Computed values

PBE+D3(BJ) run on ReSSe (R3m) finished: elastic constant C13 = 38.05 GPa, elastic constant C33 = 63.09 GPa, elastic constant C44 = 10.35 GPa
LDA run on SrCoNO2 (P4/mmm) finished: magnetic moment = 0.07 μB per atom
r2SCAN+rVV10 run on orthorhombic germanium(II) sulfide (Pnma) finished: hole mass (harmonic mean over directions) = 1.023 m_e, highest zone-centre vibration of the computed cell = 338.6 cm⁻¹; vs expt.: hole mass = 1.59 m_e (orthorhombic layered, along b, 77 K, ARPES)
PBEsol run on ordered Sn0.125Si0.875C (P3m1) finished: elastic constant C13 = 60.30 GPa, elastic constant C33 = 513.3 GPa, elastic constant C44 = 131.8 GPa, Poisson's ratio (Hill average) = 0.189, Vickers hardness (empirical estimate) = 24.52 GPa, longitudinal speed of sound in a polycrystal = 10.44 km/s
PBEsol run on CsSbP2O8 (P-3), +1.6% uniaxial strain along [0001], other dimensions held (remark: without LO-TO splitting) finished: highest zone-center phonon = 1217 cm⁻¹
PET-OMat-S+D3(BJ) (machine-learned potential) run on VCoSi (F-43m), +2% uniaxial strain along [001] finished: energy relative to the unstrained cell = 3.757 meV/atom, uniaxial stress, positive in tension = 4.779 GPa
PBEsol run on Li3Fe3PdO8 (R-3m) finished: volume = 9.8 Å³ per atom
r2SCAN run on Os2FeO6 (P2_1/c) finished: magnetic moment = 0.00 μB per atom
r2SCAN+D4 run on ordered InTe0.5Se0.25S0.25 (P3m1), -4.5% biaxial strain in the (0001) plane finished: calculated band gap = 0.75 eV
MACE-MPA-0 (machine-learned potential) run on MgPb2Se2Te (Imm2), +1.5% biaxial strain in the (010) plane finished: volume = 29.8 Å³ per atom
r2SCAN run on Ga2AlAs3 (P3m1) finished: lowest optical phonon at the zone centre (negative if imaginary) = 57.63 cm⁻¹
r2SCAN run on Ge2Sb2S5 (Cm) finished: shortest distance from S to its first shell of neighbours = 2.376 Å, longest distance from S to its first shell of neighbours = 3.301 Å
PBE+D3(BJ) run on NbWSSe3 (P3m1) finished: volume = 19.8 Å³ per atom
r2SCAN run on Li2Ga (P6_3/mmc) finished: volume = 16.1 Å³ per atom; vs expt.: Li2Ga (Cmcm): volume = 15.83 Å³/atom (diffraction)
HSE06@PBE run on Ge5SiN8 (Pm), +3.6% shear strain between [010] and [001] finished: calculated smallest direct gap = 3.712 eV
TASK run on ordered Cd0.5Zn0.5S0.75Se0.25 (P3m1) finished: hole mass (harmonic mean over directions) = 0.504 m_e
B3LYP run on MgS (magnesium monosulfide) (P6_3mc) finished: calculated smallest direct gap = 5.013 eV
PBEsol run on Hf2AuCuSi4 (P-4m2), +0.8% biaxial strain in the (110) plane finished: density of states within about 0.2 eV of the Fermi level = 0.389 states/eV per atom, energy relative to the unstrained cell = 1.777 meV/atom, mean in-plane stress, positive in tension = 2.336 GPa
PBEsol run on CaTl2Si2 (P4mm), +1% biaxial strain in the (110) plane, other dimensions held finished: energy relative to the unstrained cell = 1.385 meV/atom, mean in-plane stress, positive in tension = 0.779 GPa
PBEsol run on WCrO6 (P4/mmm) finished: lattice constant a = 3.726 Å, lattice constant c = 7.371 Å, density = 5.383 g/cm³, mean distance to the nearest neighbour = 1.834 Å, shortest distance from W to its first shell of neighbours = 1.863 Å, longest distance from W to its first shell of neighbours = 1.900 Å
PET-OMAD-S (machine-learned potential) run on ordered Ti0.75Hf0.25Si (Pmmm) finished: formation energy = -0.58 eV per atom
PBE run on GeSiC2 (P-4m2), -2.25% biaxial strain in the (001) plane (remark: without LO-TO splitting) finished: highest zone-center phonon = 797 cm⁻¹
LDA run on Ge2As2Te5 (P-3m1), +3% uniaxial strain along [11-20] finished: energy relative to the unstrained cell = 5.422 meV/atom, uniaxial stress, positive in tension = 2.308 GPa
PBEsol run on RhCu3 (Cmme) finished: density of states within about 0.2 eV of the Fermi level = 0.718 states/eV per atom